Relaxed structures from a DFT study of interstitial Ni in CeO2 (Fm-3m)

They can include metastable forms and reference structures, such as a clean host or a free molecule. Learned potentials proposed many of the starting structures, and made any amorphous part.

A periodic cell (Ce20NiO40, charge +2, atomic moments summing to 1.9 μB), relaxed in r2SCAN:
61
Lattice="-2.7188 5.4377 8.1565 8.1565 5.4377 2.7188 -8.1565 5.4377 -2.7188" pbc="T T T"
O -6.77 6.791 -1.319
Ce -2.699 2.72 -0.003
Ce -5.411 5.434 0
Ce -2.7 8.157 -0.004
O -4.06 4.067 1.339
O -1.325 4.096 1.28
O -4.074 6.785 1.341
O -1.34 6.815 1.336
O 1.364 6.785 1.346
O 1.371 9.523 1.313
O 1.393 4.091 1.367
O 4.097 4.063 1.376
O 4.083 6.781 1.432
O -4.079 9.514 1.373
O -1.353 9.533 1.353
O -6.856 6.875 1.541
Ce -0.007 2.763 2.59
Ce -2.696 5.444 2.698
Ce 2.737 5.419 2.737
Ni -8.137 8.157 2.716
Ce 0.002 8.18 2.688
Ce -2.699 10.889 2.714
Ce -5.293 8.118 2.76
O -9.419 9.44 3.89
O -1.42 4.189 3.976
O 1.39 6.796 4.048
O -6.856 9.319 4.002
O 1.392 9.523 4.049
O -4 6.801 4.091
O 4.107 6.779 4.098
O 6.819 6.792 4.079
O -1.321 6.895 4.072
O -4.066 9.528 4.085
O -1.346 9.59 4.074
O -4.052 12.224 4.065
O -1.263 12.433 4.148
O 1.215 4.007 4.154
Ce -0.017 5.57 5.395
Ce 2.748 8.137 5.416
Ce -5.419 10.864 5.436
Ce -2.825 13.634 5.39
Ce -2.709 8.178 5.454
Ce 0.055 10.744 5.473
O -1.176 12.307 6.715
O 1.384 6.724 6.796
O -4.058 6.81 6.811
O -1.353 6.792 6.82
O 1.359 9.42 6.797
O -6.779 9.523 6.79
O -4.068 9.536 6.77
O -1.352 9.518 6.821
O 4.039 9.514 6.778
O -6.765 12.22 6.797
O -4.039 12.238 6.778
O 1.459 12.126 6.893
Ce -2.706 5.443 8.15
Ce -2.699 10.895 8.132
Ce 0.037 8.135 8.181
Ce 2.735 10.871 8.171
Ce 0.045 13.551 8.279
O 4.113 9.529 9.528

A periodic cell (Ce20NiO40, charge +5, net moment 1 μB), relaxed in HSE06:
61
Lattice="-2.7188 5.4377 8.1565 8.1565 5.4377 2.7188 -8.1565 5.4377 -2.7188" pbc="T T T"
O -6.963 6.785 -1.357
Ce -2.662 3.125 -0.078
Ce -2.643 8.073 -0.1
Ce -5.464 5.52 0.017
O -1.667 9.926 1.004
O 1.414 4.024 1.23
O 1.4 6.811 1.25
O -4.088 4.063 1.319
O -1.274 4.249 1.328
O -4.026 6.772 1.298
O -1.286 7.004 1.309
O -6.747 6.836 1.431
O -4.174 9.304 1.397
O 1.289 9.502 1.356
O 4.466 4.494 1.659
O 4.137 6.922 2.009
Ce 2.435 5.404 2.537
Ce -0.008 2.776 2.724
Ce -2.668 5.517 2.674
Ni 5.363 5.742 2.812
Ce -5.489 8.106 2.809
Ce 0.1 8.137 2.751
Ce -2.574 10.862 3.032
O -1.373 4.081 4.033
O 1.256 4.101 3.973
O -1.282 6.787 4.034
O 1.457 6.87 3.994
O 6.147 6.938 4.045
O -6.753 9.509 4.005
O -1.27 9.46 4.042
O -4.049 12.316 3.967
O -4.018 6.847 4.065
O -4.034 9.548 4.124
O -9.394 9.558 4.069
O 1.395 9.58 4.137
O -1.245 12.243 4.066
O 3.939 5.277 4.207
Ce -5.442 10.945 5.325
Ce 0.038 5.445 5.362
Ce -2.678 8.167 5.406
Ce -2.671 13.638 5.372
Ce 2.678 8.276 5.482
Ce 0.07 10.905 5.495
O -1.352 6.822 6.746
O 1.354 6.802 6.717
O -1.323 9.547 6.714
O -4.005 9.563 6.724
O 4.084 9.596 6.701
O -6.823 9.683 6.696
O -4.092 12.205 6.717
O -1.325 12.291 6.746
O -6.866 12.429 6.719
O -4.12 6.69 6.865
O 1.4 9.494 6.883
O 1.39 12.241 6.966
Ce -2.589 5.4 8.039
Ce -0.064 8.092 8.043
Ce -2.68 10.952 8.022
Ce 2.888 10.857 8.05
Ce -0.01 13.695 8.116
O 4.267 9.444 9.353

A periodic cell (Ce20NiO40, charge +4), relaxed in HSE06:
61
Lattice="-2.7188 5.4377 8.1565 8.1565 5.4377 2.7188 -8.1565 5.4377 -2.7188" pbc="T T T"
O -4.166 4.046 -1.374
O -6.818 6.828 -1.439
O -4.098 6.734 -1.257
Ce -2.659 8.114 -0.158
Ce -5.572 5.372 -0.084
Ce -2.784 2.79 -0.038
O -1.236 6.589 1.232
O 1.347 4.108 1.346
O -4.186 4.345 1.338
O -6.725 6.735 1.326
O 1.28 9.533 1.337
O -1.433 3.96 1.385
O 4.039 4.035 1.43
O 1.449 6.795 1.396
O -1.446 9.168 1.434
O -3.833 9.709 1.609
O -3.703 7.314 1.744
Ce 0.042 2.795 2.678
Ce -2.747 5.376 2.718
Ce 2.718 5.463 2.7
Ce 0.118 8.073 2.655
Ni -2.746 8.661 2.718
Ce -2.747 11.345 2.718
Ce -5.612 8.073 2.78
O -1.79 7.314 3.691
O -1.66 9.71 3.826
O 3.979 7.017 4.047
O -4.047 9.167 4.002
O 1.445 4.029 4.071
O -1.308 4.345 4.096
O 1.232 6.735 4.109
O 6.818 6.767 4.068
O -9.484 9.484 4.091
O -6.772 9.533 4.098
O 1.219 9.467 4.084
O -4.155 12.205 4.086
O -1.316 12.455 4.107
O -4.256 6.59 4.203
Ce 0.079 5.372 5.52
Ce 2.622 8.232 5.476
Ce -5.509 10.923 5.487
Ce -0.055 10.901 5.454
Ce -2.709 13.665 5.473
Ce -2.833 8.113 5.594
O -1.394 6.736 6.693
O -1.375 9.473 6.725
O -4.119 12.287 6.711
O 4.096 9.397 6.77
O 1.317 9.545 6.808
O -4.164 9.567 6.766
O -1.417 12.203 6.799
O 1.214 12.232 6.758
O -4.092 6.849 6.882
O 1.325 6.827 6.875
Ce -2.703 5.486 8.106
Ce -2.742 10.864 8.135
Ce -0.028 8.179 8.156
Ce 2.688 10.864 8.175
Ce -0.027 13.558 8.155
O 4.109 9.567 9.544
O 1.362 12.202 9.511

A periodic cell (Ce20NiO40, charge +3, net moment 1 μB), relaxed in HSE06 with forces of up to 0.12 eV/Å left:
61
Lattice="-2.7188 5.4377 8.1565 8.1565 5.4377 2.7188 -8.1565 5.4377 -2.7188" pbc="T T T"
O -6.782 6.804 -1.437
Ce -2.718 2.718 -0.002
Ce -5.401 5.411 0
Ce -0.032 5.415 0.043
Ce -2.718 8.155 -0.005
O -4.054 4.038 1.335
O -6.616 6.573 1.284
O 1.338 6.783 1.309
O -1.41 9.478 1.343
O -1.327 4.057 1.355
O 1.382 4.09 1.404
O 4.05 4.119 1.352
O -3.972 6.771 1.386
O -1.332 6.755 1.362
O 4.047 6.817 1.358
O -4.134 9.5 1.356
O 1.344 9.508 1.431
O -7.026 9.125 1.524
Ce 0.051 2.656 2.545
Ce -2.692 5.418 2.728
Ce 2.751 5.459 2.67
Ce 8.12 5.462 2.713
Ce -5.288 8.02 2.703
Ce -0.032 8.133 2.698
Ni -8.157 8.156 2.715
Ce -2.786 10.815 2.663
O -7.16 9.266 3.895
O 1.35 6.639 4.046
O -4.041 6.782 4.106
O 4.066 6.761 4.056
O 6.755 6.758 4.137
O -1.375 6.881 4.066
O 1.349 9.337 4.113
O -4.182 9.513 4.085
O -1.412 9.609 4.055
O -9.697 9.739 4.149
O -3.974 12.236 4.066
O -1.395 4.143 4.215
O -0.997 12.483 4.256
Ce 2.748 8.098 5.408
Ce 0.105 10.695 5.404
Ce -2.87 13.729 5.447
Ce -0.105 5.617 5.466
Ce -2.747 8.213 5.463
Ce -5.37 10.937 5.489
O -1.13 12.624 6.627
O -6.754 9.552 6.731
O 1.396 12.168 6.656
O 1.412 6.703 6.813
O -4.103 6.837 6.815
O -1.348 6.975 6.757
O 1.375 9.431 6.803
O 4.042 9.53 6.764
O -4.066 9.55 6.813
O -1.349 9.673 6.823
O -4.021 12.248 6.795
O -6.747 12.27 6.808
Ce 2.692 10.891 8.141
Ce 0.034 8.178 8.171
Ce -0.052 13.656 8.325
O 3.972 9.542 9.484

A periodic cell (Ce20NiO40, charge +2, net moment 2 μB), relaxed in HSE06 with forces of up to 0.11 eV/Å left:
61
Lattice="-2.7188 5.4377 8.1565 8.1565 5.4377 2.7188 -8.1565 5.4377 -2.7188" pbc="T T T"
O -6.788 6.784 -1.374
O -4.112 6.777 -1.362
Ce -2.722 2.718 -0.019
Ce -5.435 5.447 -0.025
Ce -2.722 8.156 -0.02
O -4.083 4.091 1.323
O 1.357 4.068 1.264
O -4.077 6.787 1.347
O -1.373 6.811 1.33
O -1.332 9.534 1.324
O 1.344 9.528 1.335
O -1.388 4.09 1.359
O 1.355 6.805 1.416
O -6.863 7.034 1.41
O -3.989 9.524 1.373
Ce 0.048 2.768 2.565
Ce -2.717 5.445 2.682
Ce 2.733 5.44 2.709
Ni -8.16 8.156 2.7
Ce -5.308 8.208 2.673
Ce -0.026 8.183 2.684
Ce -2.699 10.89 2.698
O -6.875 9.45 3.868
O 1.482 4.222 3.956
O -1.4 6.791 4.038
O -9.456 9.278 3.989
O -1.391 9.515 4.037
O -4.07 12.222 4.033
O -1.146 4.005 4.134
O -4.141 6.791 4.068
O 4.091 6.812 4.055
O 6.812 6.799 4.088
O 1.345 6.919 4.098
O -4.093 9.527 4.084
O 1.353 9.613 4.057
O -1.288 12.299 4.25
Ce 0.041 5.581 5.376
Ce -2.754 8.126 5.441
Ce 2.747 8.185 5.395
Ce -5.463 10.859 5.42
Ce -2.855 13.541 5.446
Ce -0.048 10.731 5.461
O -1.352 9.393 6.738
O -6.819 9.512 6.749
O -4.174 12.225 6.745
O 1.14 12.306 6.703
O -1.359 6.699 6.78
O -4.08 6.783 6.795
O 1.384 6.796 6.8
O -4.097 9.5 6.782
O 1.393 9.52 6.798
O 4.135 9.52 6.768
O -1.489 12.089 6.88
Ce -2.74 10.871 8.127
Ce 0.02 8.129 8.152
Ce 2.711 10.867 8.155
Ce -0.056 13.544 8.272
O 1.366 9.501 9.507
O 4.07 9.525 9.49
O 1.382 12.222 9.478
Ce 5.428 10.864 10.862

A periodic cell (Ce20NiO40, charge +1, net moment 1 μB), relaxed in HSE06:
61
Lattice="-2.7188 5.4377 8.1565 8.1565 5.4377 2.7188 -8.1565 5.4377 -2.7188" pbc="T T T"
O -6.801 6.779 -1.383
O -4.088 6.784 -1.355
O -4.086 4.059 -1.348
Ce -2.719 2.697 -0.004
Ce -5.444 5.436 0.007
Ce -2.719 8.136 -0.002
O -1.351 4.059 1.343
O -1.35 6.784 1.349
O -1.349 9.507 1.342
O -4.063 4.068 1.365
O 1.369 4.068 1.356
O 4.069 4.069 1.371
O -6.786 6.773 1.353
O -4.051 6.771 1.365
O 1.363 6.779 1.378
O 4.07 6.771 1.386
O -4.064 9.495 1.364
O 1.351 9.506 1.355
Ce 0.005 2.672 2.627
Ce -2.694 5.406 2.708
Ce 2.726 5.405 2.742
Ce -5.349 8.111 2.721
Ce -0.008 8.185 2.686
Ni -8.157 8.733 2.716
Ce -2.708 10.873 2.723
O 6.805 6.772 4.047
O -1.341 4.009 4.079
O 1.355 4.013 4.094
O -4.056 6.78 4.07
O -1.358 6.827 4.061
O 1.374 6.83 4.076
O 4.086 6.783 4.087
O -9.512 9.449 4.057
O -6.816 9.447 4.071
O -4.078 9.507 4.085
O -1.362 9.511 4.07
O 1.366 9.514 4.072
O -4.1 12.218 4.079
O -1.364 12.207 4.063
Ce 0.001 5.732 5.434
Ce -2.749 8.185 5.443
Ce 2.748 8.185 5.427
Ce -5.463 10.843 5.442
Ce 0 10.857 5.435
Ce -2.807 13.546 5.429
O -4.086 6.783 6.783
O -1.373 6.828 6.792
O 1.358 6.827 6.809
O -4.092 9.506 6.785
O -1.366 9.514 6.798
O 1.362 9.512 6.8
O 4.078 9.507 6.786
O -4.106 12.209 6.787
O -1.37 12.21 6.797
O 1.365 12.207 6.806
Ce -2.712 10.875 8.143
Ce 2.709 10.875 8.147
Ce -2.727 16.282 8.128
Ce 0.008 8.184 8.183
Ce -0.004 13.546 8.243
O 4.065 9.495 9.505

A periodic cell (Ce20NiO40), relaxed in HSE06 with forces of up to 0.11 eV/Å left:
61
Lattice="-2.7188 5.4377 8.1565 8.1565 5.4377 2.7188 -8.1565 5.4377 -2.7188" pbc="T T T"
O -6.786 6.743 -1.343
O -4.075 6.819 -1.347
Ce -2.739 2.7 -0.018
Ce -5.438 5.411 -0.017
Ce -2.713 8.152 -0.007
O -4.087 4.039 1.323
O 1.333 4.025 1.286
O -1.388 4.105 1.381
O 4.051 4.095 1.365
O -4.09 6.729 1.364
O -1.379 6.823 1.356
O 1.34 6.759 1.377
O 4.072 6.83 1.399
O -4.003 9.462 1.38
O -1.326 9.539 1.352
O 1.378 9.465 1.397
O -6.9 6.952 1.467
Ni -7.876 8.463 2.444
Ce -0.012 2.699 2.584
Ce -2.72 5.432 2.707
Ce 2.715 5.447 2.728
Ce -5.305 8.138 2.735
Ce -0.005 8.175 2.712
Ce -2.718 10.874 2.726
O 1.453 4.229 3.98
O 6.788 6.818 4.037
O -6.905 9.369 3.975
O -1.439 12.111 4.05
O -1.373 6.733 4.063
O -4.047 6.824 4.068
O 4.075 6.768 4.103
O 1.343 6.931 4.111
O -1.369 9.435 4.072
O -4.099 9.55 4.114
O 1.366 9.632 4.08
O -4.113 12.267 4.093
O -1.255 3.935 4.177
O -9.612 9.57 4.159
Ce -0.013 5.569 5.448
Ce 2.736 8.168 5.44
Ce -0.013 10.867 5.449
Ce -2.73 13.569 5.444
Ce -2.723 8.163 5.456
Ce -5.437 10.89 5.454
O 1.359 6.736 6.831
O -4.086 6.765 6.777
O -1.361 6.861 6.794
O 1.375 9.428 6.802
O -4.081 9.48 6.818
O -1.361 9.546 6.777
O 4.129 9.546 6.769
O -6.801 9.553 6.756
O -4.099 12.188 6.793
O -1.4 12.235 6.831
O 1.379 12.103 6.884
Ce -2.726 16.281 8.14
Ce 0.011 8.166 8.163
Ce -2.721 10.876 8.154
Ce 2.705 10.867 8.157
Ce -0.026 13.566 8.162
O 4.027 9.467 9.505

A periodic cell (Ce20NiO40), relaxed in HSE06 with forces of up to 0.13 eV/Å left:
61
Lattice="-2.7188 5.4377 8.1565 8.1565 5.4377 2.7188 -8.1565 5.4377 -2.7188" pbc="T T T"
O -6.779 6.779 -1.362
O -4.03 4.153 -1.297
Ce -2.733 2.7 -0.009
Ce -5.441 5.428 0.014
Ce -0.034 5.417 0.027
Ce -2.728 8.15 -0.001
O -4.07 4.043 1.378
O 1.346 4.035 1.358
O -1.349 4.096 1.351
O 4.038 4.085 1.371
O 1.281 6.711 1.359
O -6.844 6.803 1.392
O -4.09 6.758 1.366
O -1.401 6.799 1.366
O -4.097 9.481 1.358
O -1.387 9.511 1.354
O 4.099 6.759 1.47
O 1.3 9.539 1.451
Ce -0.011 2.671 2.591
Ni -8.081 8.306 2.611
Ce -2.713 5.423 2.721
Ce 2.697 5.406 2.74
Ce -0.017 8.152 2.7
Ce -2.71 10.876 2.71
Ce -5.323 8.125 2.75
O -1.397 12.136 3.916
O 6.794 6.81 3.992
O -6.806 9.474 4.005
O -1.349 3.968 4.117
O 1.294 4.022 4.107
O -1.337 6.746 4.075
O -3.994 6.824 4.059
O 1.369 6.807 4.08
O 4.069 6.767 4.128
O -1.336 9.445 4.091
O -4.065 9.534 4.095
O 1.384 9.509 4.101
O -9.621 9.716 4.086
O -4.117 12.255 4.111
Ce 2.729 8.146 5.438
Ce 0.027 10.801 5.415
Ce -5.445 10.867 5.448
Ce -2.811 13.61 5.411
Ce -0.014 5.567 5.466
Ce -2.72 8.17 5.452
O -1.182 12.465 6.503
O -4.072 6.779 6.746
O 1.351 6.765 6.815
O -1.343 6.942 6.79
O 1.342 9.446 6.801
O -4.075 9.486 6.802
O 4.068 9.547 6.784
O -1.375 9.656 6.82
O 1.498 12.122 6.808
O -4.028 12.193 6.82
O -6.771 12.267 6.798
Ce 0.016 8.18 8.176
Ce 2.703 10.885 8.165
Ce 0.008 13.608 8.243
O 4.015 9.467 9.51
Ce 5.429 10.869 10.854

A periodic cell (Ce20NiO40, charge +2), relaxed in HSE06:
61
Lattice="-2.7188 5.4377 8.1565 8.1565 5.4377 2.7188 -8.1565 5.4377 -2.7188" pbc="T T T"
O -4.116 4.063 -1.322
O -6.778 6.781 -1.338
Ce -2.723 2.717 -0.021
Ce -5.419 5.43 -0.046
Ce -2.721 8.157 -0.019
O -4.092 4.115 1.343
O 1.361 4.072 1.296
O -1.411 6.818 1.334
O -4.011 9.525 1.343
O -1.341 9.533 1.332
O 1.334 9.53 1.299
O -1.405 4.105 1.391
O -4.155 6.814 1.35
O 1.351 6.802 1.385
O -7.083 7.122 1.493
Ce 0.013 2.737 2.543
Ce 8.13 5.444 2.726
Ce -2.787 5.487 2.656
Ce 2.739 5.46 2.708
Ni -8.159 8.156 2.699
Ce -0.029 8.158 2.683
Ce -5.334 8.293 2.715
Ce -2.713 10.868 2.694
O -9.236 9.189 3.905
O 1.519 4.286 4.045
O 4.082 6.835 4.034
O 6.828 6.813 4.003
O 1.352 9.661 4.029
O -4.162 12.241 4.043
O -1.405 6.656 4.051
O -4.182 6.795 4.065
O 1.347 6.95 4.082
O -1.341 9.366 4.064
O -4.001 9.507 4.076
O -6.652 9.71 4.065
O -1.511 12.039 4.053
O -1.06 3.761 4.218
Ce 0.106 5.57 5.418
Ce -2.736 8.089 5.437
Ce 2.73 8.22 5.401
Ce -0.112 10.742 5.418
Ce -5.45 10.881 5.424
Ce -2.83 13.456 5.402
O 1.053 12.551 6.618
O -1.358 6.65 6.808
O -4.07 6.759 6.776
O 1.334 6.945 6.774
O -1.353 9.362 6.754
O -4.088 9.478 6.802
O 4.175 9.517 6.771
O 1.399 9.656 6.787
O -1.525 12.025 6.792
O -6.821 12.216 6.787
O -4.152 12.224 6.775
Ce -2.746 10.851 8.13
Ce 0.021 8.153 8.155
Ce 2.782 10.825 8.182
Ce -0.017 13.575 8.294
O 1.397 12.205 9.445
O 1.405 9.493 9.503
O 4.149 9.497 9.486

A periodic cell (Ce20NiO40, charge +4), relaxed in HSE06 with forces of up to 0.10 eV/Å left:
61
Lattice="-2.7188 5.4377 8.1565 8.1565 5.4377 2.7188 -8.1565 5.4377 -2.7188" pbc="T T T"
O -6.784 6.817 -1.424
O -4.043 6.806 -1.344
Ce -5.384 5.371 -0.053
Ce -0.036 0.042 0.004
Ce -2.723 2.723 -0.009
Ce -0.048 5.455 0.017
Ce -2.739 8.16 0.004
O -4.062 4.036 1.324
O -1.341 4.105 1.316
O -6.705 6.577 1.279
O 1.308 6.809 1.301
O -1.398 9.501 1.347
O 1.377 4.124 1.399
O 4.05 4.108 1.371
O -4.071 6.764 1.384
O -1.386 6.782 1.361
O -4.122 9.506 1.361
O 1.353 9.524 1.426
O -7.006 9.13 1.556
Ce 0.034 2.767 2.487
Ce -2.774 10.808 2.644
Ce -2.726 5.421 2.724
Ce 2.752 5.473 2.667
Ce -5.269 8.076 2.741
Ce -0.052 8.124 2.709
Ni -8.073 8.106 2.757
O -7.163 9.275 3.933
O 1.346 6.625 4.037
O 4.062 6.762 4.046
O -1.417 4.07 4.138
O -4.054 6.802 4.117
O -1.384 6.845 4.071
O 1.36 9.315 4.119
O -4.185 9.53 4.078
O -1.417 9.581 4.073
O -9.714 9.733 4.115
O -3.892 12.249 4.061
O 6.753 6.8 4.151
O -0.666 12.398 4.23
Ce 2.762 8.08 5.41
Ce -0.1 5.593 5.455
Ce -2.746 8.201 5.472
Ce 0.098 10.598 5.473
Ce -5.361 10.943 5.481
Ce -2.88 13.777 5.476
O 1.367 12.195 6.632
O -1.158 12.596 6.593
O -6.773 9.548 6.744
O 1.443 6.689 6.805
O -4.101 6.841 6.828
O -1.337 6.953 6.765
O 1.383 9.414 6.837
O -4.075 9.569 6.794
O -1.363 9.636 6.846
O 4.023 9.552 6.776
O -4.036 12.272 6.801
Ce 0.037 8.151 8.188
Ce 2.689 10.898 8.157
Ce -0.071 13.642 8.319
O 3.966 9.558 9.494
O 1.32 12.254 9.497

A periodic cell (Ce20NiO40, net moment 2 μB), relaxed in HSE06:
61
Lattice="-2.7188 5.4377 8.1565 8.1565 5.4377 2.7188 -8.1565 5.4377 -2.7188" pbc="T T T"
O -6.824 6.779 -1.39
O -4.145 4.005 -1.291
O -4.14 6.834 -1.301
Ce -2.726 2.695 -0.003
Ce -5.448 5.436 0.002
Ce -2.725 8.138 -0.001
O 1.366 4.069 1.348
O -6.776 6.772 1.349
O -4.073 9.498 1.347
O -1.364 9.507 1.347
O 1.323 9.508 1.346
O -4.058 4.072 1.386
O -1.354 4.059 1.359
O 4.064 4.078 1.36
O -4.045 6.764 1.382
O -1.353 6.784 1.374
O 1.359 6.777 1.371
O 4.068 6.758 1.373
Ce 0.001 2.675 2.622
Ce -2.696 5.404 2.717
Ce 2.729 5.406 2.736
Ce -5.345 8.102 2.722
Ce -0.009 8.185 2.686
Ni -8.174 8.718 2.699
Ce -2.704 10.876 2.728
O -6.852 9.388 4.034
O -4.022 9.464 4.031
O -4.04 12.273 4.03
O -1.348 4.014 4.079
O 1.349 4.016 4.077
O -4.051 6.773 4.083
O -1.356 6.83 4.071
O 1.373 6.825 4.059
O 4.079 6.778 4.068
O 6.794 6.772 4.051
O -9.526 9.46 4.056
O -1.337 9.515 4.071
O 1.379 9.513 4.066
O -1.335 12.209 4.068
Ce 0.003 5.726 5.429
Ce -2.746 8.184 5.448
Ce 2.755 8.188 5.426
Ce -5.465 10.844 5.437
Ce 0.009 10.851 5.44
Ce -2.811 13.557 5.437
O -4.092 6.776 6.789
O -1.383 6.823 6.794
O 1.319 6.873 6.761
O -4.043 9.461 6.838
O -1.35 9.518 6.795
O 1.373 9.518 6.796
O 4.075 9.52 6.799
O -1.345 12.208 6.793
O 1.382 12.185 6.804
O -4.052 12.263 6.84
Ce -2.72 10.875 8.144
Ce 2.71 10.873 8.148
Ce 0.007 8.19 8.176
Ce -0.004 13.543 8.241
O 4.053 9.51 9.514
Ce 5.424 10.844 10.84

A periodic cell (Ce20NiO40, charge +3, net moment 3 μB), relaxed in HSE06:
61
Lattice="-2.7188 5.4377 8.1565 8.1565 5.4377 2.7188 -8.1565 5.4377 -2.7188" pbc="T T T"
O -6.784 6.787 -1.37
Ce -2.722 2.718 -0.02
Ce -5.432 5.441 -0.014
Ce -2.722 8.155 -0.019
O -4.071 4.081 1.331
O -1.351 4.091 1.334
O 1.373 4.087 1.347
O -1.369 6.793 1.328
O 1.34 6.787 1.335
O -1.369 9.519 1.329
O 1.34 9.524 1.332
O -4.074 6.782 1.353
O -6.879 6.886 1.434
O -4.074 9.528 1.353
Ce 0.013 2.72 2.556
Ce -2.715 5.432 2.69
Ce 2.724 5.432 2.707
Ni -8.157 8.158 2.698
Ce -5.298 8.154 2.714
Ce -0.032 8.156 2.674
Ce -2.717 10.878 2.689
O -1.378 6.797 4.05
O 1.365 6.796 4.046
O -9.439 9.425 3.965
O -6.901 9.42 3.969
O -1.379 9.519 4.048
O 1.365 9.517 4.045
O -4.069 12.224 4.043
O -1.265 3.993 4.142
O -4.091 6.787 4.076
O 4.085 6.792 4.052
O 6.806 6.783 4.055
O -4.094 9.524 4.075
O -1.261 12.329 4.148
O 1.276 3.99 4.15
Ce -0.004 5.593 5.419
Ce -2.749 8.156 5.447
Ce 2.742 8.155 5.39
Ce -0.003 10.72 5.418
Ce -5.446 10.871 5.43
Ce -2.863 13.594 5.404
O -1.285 12.319 6.689
O 1.259 12.32 6.693
O -4.092 6.792 6.786
O -1.372 6.795 6.792
O 1.373 6.793 6.789
O -6.813 9.528 6.781
O -4.092 9.52 6.785
O -1.371 9.515 6.791
O 1.371 9.515 6.787
O 4.085 9.524 6.761
O -6.794 12.23 6.789
O -4.09 12.222 6.765
Ce -2.729 10.88 8.129
Ce 2.709 10.878 8.147
Ce 0.025 8.156 8.163
Ce -0.02 13.591 8.28
O 1.363 9.519 9.508
O 4.069 9.529 9.484
O 1.344 12.22 9.502
Ce 5.425 10.87 10.851

A periodic cell (Ce20NiO40, charge +5, net moment 1 μB), relaxed in DD-RSH-CAM with forces of up to 0.11 eV/Å left:
61
Lattice="-2.7188 5.4377 8.1565 8.1565 5.4377 2.7188 -8.1565 5.4377 -2.7188" pbc="T T T"
O -6.969 6.771 -1.353
Ce -2.663 3.14 -0.075
Ce -2.641 8.065 -0.101
Ce -5.464 5.526 0.023
O -1.648 9.926 1.02
O 1.421 4.016 1.234
O 1.407 6.797 1.244
O -4.091 4.059 1.316
O -1.269 4.26 1.335
O -4.01 6.753 1.285
O -1.275 7.015 1.314
O -6.736 6.858 1.436
O -4.169 9.283 1.392
O 1.292 9.485 1.354
O 4.452 4.495 1.642
O 4.118 6.941 2.015
Ce 2.438 5.404 2.534
Ce -0.007 2.781 2.73
Ce -2.654 5.524 2.669
Ni 5.362 5.742 2.812
Ce -5.484 8.106 2.813
Ce 0.101 8.135 2.752
Ce -2.579 10.863 3.027
O -1.383 4.061 4.048
O 1.245 4.117 3.964
O -1.29 6.769 4.043
O 1.447 6.883 3.987
O -1.282 9.448 4.038
O -6.751 9.489 3.994
O -4.04 12.331 3.971
O -4.023 6.866 4.058
O 6.137 6.959 4.063
O -9.386 9.575 4.08
O -4.035 9.571 4.135
O 1.392 9.602 4.135
O -1.231 12.22 4.055
O 3.936 5.253 4.208
Ce -10.731 10.826 5.322
Ce -5.45 10.945 5.32
Ce 0.035 5.445 5.358
Ce -2.681 8.175 5.407
Ce -2.673 13.632 5.37
Ce 2.664 8.291 5.487
Ce 0.068 10.91 5.495
O 1.357 6.784 6.708
O -4.002 9.549 6.731
O -1.327 9.572 6.71
O 4.083 9.614 6.692
O -6.822 9.694 6.691
O -4.103 12.184 6.725
O -1.333 12.313 6.735
O -6.871 12.442 6.72
O -1.349 6.84 6.756
O -4.119 6.675 6.863
O 1.4 9.475 6.873
O 1.386 12.217 6.97
Ce -0.071 8.088 8.047
Ce 2.905 10.847 8.04
Ce -2.673 10.954 8.016
Ce -0.012 13.697 8.114
O 4.269 9.429 9.358

A periodic cell (Ce20NiO40, charge +4), relaxed in DD-RSH-CAM with forces of up to 0.10 eV/Å left:
61
Lattice="-2.7188 5.4377 8.1565 8.1565 5.4377 2.7188 -8.1565 5.4377 -2.7188" pbc="T T T"
O -4.161 4.006 -1.378
O -6.812 6.862 -1.443
O -4.09 6.693 -1.252
Ce -2.662 8.119 -0.162
Ce -5.585 5.357 -0.088
Ce -2.783 2.793 -0.045
O 1.335 4.14 1.337
O -4.191 4.39 1.338
O -1.241 6.542 1.254
O -6.722 6.704 1.325
O 1.273 9.553 1.343
O -1.442 3.919 1.389
O 4.019 3.993 1.447
O 1.458 6.819 1.407
O -1.449 9.103 1.442
O -3.807 9.765 1.626
O -3.684 7.367 1.76
Ce 0.045 2.797 2.667
Ce -2.746 5.388 2.717
Ce 2.725 5.464 2.703
Ce 0.124 8.063 2.658
Ni -2.747 8.689 2.718
Ce -2.747 11.384 2.717
Ce -5.617 8.064 2.776
O -1.809 7.367 3.675
O -1.686 9.765 3.809
O 3.976 7.056 4.039
O -4.044 9.103 3.994
O 1.454 3.997 4.06
O -1.303 4.391 4.098
O 1.23 6.704 4.11
O 6.835 6.739 4.06
O -9.487 9.444 4.094
O 1.209 9.434 4.095
O -6.766 9.551 4.093
O -4.169 12.177 4.094
O -1.314 12.495 4.116
O -4.251 6.542 4.182
Ce 0.091 5.358 5.524
Ce 2.617 8.235 5.488
Ce -5.514 10.937 5.494
Ce -0.061 10.901 5.451
Ce -2.711 13.668 5.482
Ce -2.83 8.119 5.596
O -1.403 6.695 6.689
O -1.356 9.43 6.709
O -4.118 12.323 6.718
O 1.206 12.258 6.748
O 4.107 9.357 6.765
O -4.152 9.597 6.764
O 1.329 9.579 6.816
O -1.421 12.161 6.809
O -4.094 6.885 6.875
O 1.32 6.86 6.879
Ce -2.699 5.497 8.099
Ce -2.747 10.865 8.138
Ce -0.025 8.186 8.155
Ce 2.691 10.863 8.173
Ce -0.029 13.548 8.156
O 4.097 9.598 9.547
O 1.367 12.162 9.5
